Computed values

When a W_Mo center in Ti3MoSi4 (Pmmm, #47) (1 in every 4 substituted) is calculated with r²SCAN, the substitution energy E_sub is 0.47 eV.
When the (001) surface of Ta (Im-3m) (11.5 Å film) is calculated with r2SCAN+SOC, the surface energy per unit area is 2.72 J/m2. Experiment gives Ta (bcc, Im-3m) a mean surface energy of 2.9 J/m² (best value, extrapolated to 0 K).
When Y4CBiSb (Cmcm, #63) is calculated with PBEsol, the formation energy per atom is -0.80 eV/atom.
We ran HSE06 on the (11-20) surface plane of Ni2CuAl4 (R-3m, #166) (8.1 Å slab) and found that its electron work function is 4.64 eV.
When Ga3Al2N2P3 (I-4m2, #119) is calculated with MACE-MPA-0 (machine-learned potential), the V/N is 16.3 Å³/atom.
When Bi4STe4Se (Cm, #8) is calculated with HSE06+D3, the crystal density is 7.478 g/cm³, the mean nearest-neighbour distance is 2.949 Å, the unit cell dimension a is 20.63 Å, the unit-cell edge length b is 4.275 Å, the cell length c is 7.401 Å and the lattice parameter β (conventional cell) is 97.40 °.
We ran optB88-vdW on the (100) surface plane of MgHfBi (P4/nmm, #129) (10.8 Å slab) and found that its density of states within about 0.2 eV of the Fermi energy is 0.478 states/eV per atom.
When Ba2H2BrCl3 (Pm, #6) is calculated with WC (remark: doubtful: it includes the strain energy of another functional's geometry), the E_mix (ref. BaHBr2 and BaHCl2, both P2/m) is 7.196 meV atom⁻¹.
When a neutral Al-on-In antisite (site 1 of 2) in In2GaAlP4 (P3m1) (32-atom cell) is calculated with HSE06@PBE, the calculated largest energy gap near the Fermi level is 1.657 eV and the calculated HOMO-LUMO energy gap ΔEHL is 1.657 eV. Experiment gives undoped Al0.25Ga0.25In0.5P (alloy, F-43m) a band gap of 2.25 eV (disordered alloy, at direct-indirect crossover composition).
We ran PBEsol on CsK3Ta3BiO12 (R-3m, #166) and found that its formation energy per atom is -2.31 eV/atom.
We ran PBEsol on the (010) surface of Ag2SbF8 (C2/m) (7.7 Å film) and found that its surface energy per unit area is 0.11 J/m2.
We ran SevenNet-0 (machine-learned potential) on a neutral La_In center in LaY2InO (P4/mmm, #123) (pure-element reservoirs, 30-atom supercell) and found that its defect formation enthalpy ΔHf is 1.85 eV.
When Cs2In3 (I4/mmm) is calculated with PET-OMat-S (machine-learned potential), the V/N is 44.1 Å³/atom. In experiments on Cs2In3 (I-4m2), the volume is 39.42 Å³/atom (diffraction).
When P substituting for N in MnCN2 (R-3m) (1 in 16) is calculated with PBEsol+U, the calculated largest energy gap near the Fermi level is 1.869 eV and the calculated HOMO-LUMO energy gap ΔEHL is 1.869 eV. In experiments on undoped MnCN2 (R-3m), the band gap is 3.4 eV (powder, 295 K, N K-edge X-ray emission and absorption).
When Nb2GaC (R-3m) is calculated with HSE06, the density of states within about 0.4 eV of the Fermi energy is 0.370 states/eV per atom.
We ran r2SCAN+D3(BJ) on a Cu_S center (site 1 of 3) in hafnium trisulfide (HfS3) (P2_1/m, #11) (1 in every 24 substituted) and found that its substitution energy E_sub is 1.23 eV.
We ran rev-vdW-DF2 on the (010) surface of BaAsF (C2/m) (8.9 Å film) and found that its ionisation energy is 2.60 eV.
We ran GW (G0W0@HSE06) on a neutral Y_Sc center (site 2 of 2) in YScN2 (C2/m, #12) (32-atom host supercell) and found that its calculated largest energy gap near the Fermi level is 0.902 eV and its calculated HOMO-LUMO energy gap ΔEHL is 0.902 eV.
We ran PET-MAD-S 1.6+D3(BJ) (machine-learned potential) on KZnP (P6_3/mmc, #194) and found that its V/N is 23.4 Å³/atom. Measurements on it find a volume of 24.48 Å³/atom (diffraction).
When Co5Ag3 (Imm2, #44) is calculated with PBEsol, the unit cell dimension a is 2.632 Å, the unit-cell edge length b is 17.06 Å, the cell length c is 4.593 Å, the crystal density is 9.958 g/cm³, the mean nearest-neighbour distance is 2.501 Å and the shortest interatomic contact is 2.429 Å.
We ran r2SCAN+rVV10 on a Cd_Bi center in Zn2BiVO6 (P-1, #2) (1 in every 4 substituted) and found that its substitution energy E_sub is 2.28 eV.
When HfZr3Co4Zn4 (Cm, #8) is calculated with vdW-DF2 (remark: doubtful: it includes the strain energy of another functional's geometry), the E_mix (ref. ZrCoZn and HfCoZn, both Cmcm) is 0.294 meV atom⁻¹.
When Mg12PtIn3 (P4/mmm, #123) is calculated with AM05, the density of states within about 0.4 eV of the Fermi energy is 0.421 states/eV per atom.
We ran PBEsol on K2PtI3Br (Amm2, #38) and found that its bulk modulus K is 10 GPa.